With rVV10, we obtain for Cl substituting for S in orthorhombic PdS2 (Pbca) (1 in 16) a ΔE_sub of 0.4 eV.
With PBE, we obtain for the (100) surface of Al4N3F3 (C2) (8.2 Å film) a conduction band minimum below the vacuum level of 2.6 eV.
Calculations on Al2CO(11-20) (P-6m2) (6.9 Å thick film) with PET-OMat-S (machine-learned potential) yield an E_surf of 1.3 J/m^2.
Calculations on InGaAlAs3 (Imm2) with LDA yield a conduction-band effective mass of 0.03 m_0.
Calculations on pyrite-type PdSb2(001) (12.9 Å thick film) with rev-vdW-DF2 (remark: doubtful: it includes the strain energy of another functional's geometry) yield an E_surf of 0.9 J/m^2.
Calculations on Hf3ZrTi2N6 (P-1) with r²SCAN yield a lattice parameter a of 3.156 angstrom, a cell parameter along the b axis of 5.444 angstrom and a unit-cell parameter c of 8.323 angstrom.
With PBEsol, we obtain for a neutral Ni vacancy in Ni3N (P6322) (24-atom cell, Ni-rich) an E_form of 1.0 eV.
Calculations on alpha-Zr(0001) (10.2 Å thick film) with PBEsol yield a mean nearest-neighbour distance of 3.024 angstrom, a film thickness measured between the outermost atomic centers of 7.462 angstrom and a shortest interatomic distance of 3.024 angstrom.
Calculations on KRbMg4As2S2 (C222) with mBJ yield a conduction-band effective mass of 0.27 m_0.
In experiments on CdS (P63mc), the electron affinity is 432 kJ/mol (300 K). With PBEsol, we obtain for CdS(11-20) (P6_3/mmc) (11.5 Å thick film) a conduction band minimum below the vacuum level of 5.0 eV.
With PBE, we obtain for Ni on the Co site (site 4 of 4) in TiTa2Co9 (P4/mmm) (with 5.56% nickel) an electronic density of states near the Fermi level (within about 0.4 eV) of 1.058 states/eV per atom.
Calculations on CsNiCl3(11-20) (P6_3/mmc) (10.6 Å thick film) with PBEsol yield a conduction band minimum below the vacuum level of 4.8 eV.
Calculations on a 2D form of ordered Hf0.8Zr0.2S2 (C2/m) (number of layers: 2) with PBE+D3(BJ) yield a conduction band minimum below the vacuum level of 5.3 eV.
With SevenNet-0 (machine-learned potential), we obtain for Nb2CN(100) (Imm2) (6.0 Å thick film) an E_surf of 2.0 J/m^2.
Calculations on N on the O site in α-Al2O3 (R-3c) (site fraction 1/24) with MACE-MPA-0 (machine-learned potential) yield a ΔE_sub of 5.0 eV.
In the lab, bulk NaCl (Fm-3m) shows a band gap of 8.5 eV. With HSE06@PBE, we obtain for the (110) surface plane of halite (NaCl) (16.1 Å thick film) a computed energy gap of 5.6 eV.
Calculations on a 2D form of 3R-WS2 (1-layer slab) with PBE+D3(BJ) yield a conduction-band effective mass of 0.32 m_0.
Calculations on ZrGaH3(001) (Cmcm) (8.2 Å thick film) with PBEsol yield a work function Φ of 4.4 eV.
Calculations on Au on the Pt site (site 3 of 3) in Ru5Pt3 (Pmm2) (with 16.7% gold) with r²SCAN yield an electronic density of states near the Fermi level (within about 0.4 eV) of 1.075 states/eV per atom.
With PBE, we obtain for lonsdaleite Si(0001) (9.5 Å thick hydrogen-passivated film) a nucleus-to-nucleus film thickness excluding hydrogen atoms of 7.099 angstrom and a minimum interatomic distance excluding H atoms of 2.353 angstrom.
With PBEsol, we obtain for ordered Ba0.5Ca0.5(110) (Pm-3m) (9.8 Å thick film) a computed energy gap of 0.0 eV.
Calculations on SnPb2CdZnSe5 (Cm) with AM05 (remark: doubtful: it includes the strain energy of another functional's geometry) yield a mixing energy relative to Pb3CdZnSe5 and Sn3CdZnSe5 in the Cm structure of 3.438 meV per atom.
Calculations on Hg on the In site in ordered In0.5Ga0.5S0.5Se0.5 (R3m) (site fraction 1/7) with PBE+D3 yield a computed maximum bandgap in the neighbourhood of the Fermi energy of 0.501 eV and a computed gap between the highest occupied and lowest unoccupied levels of 0.000 eV.
With PBE, we obtain for Al5InAs6(010) (Cm) (12.2 Å thick film) a conduction band minimum below the vacuum level of 4.3 eV.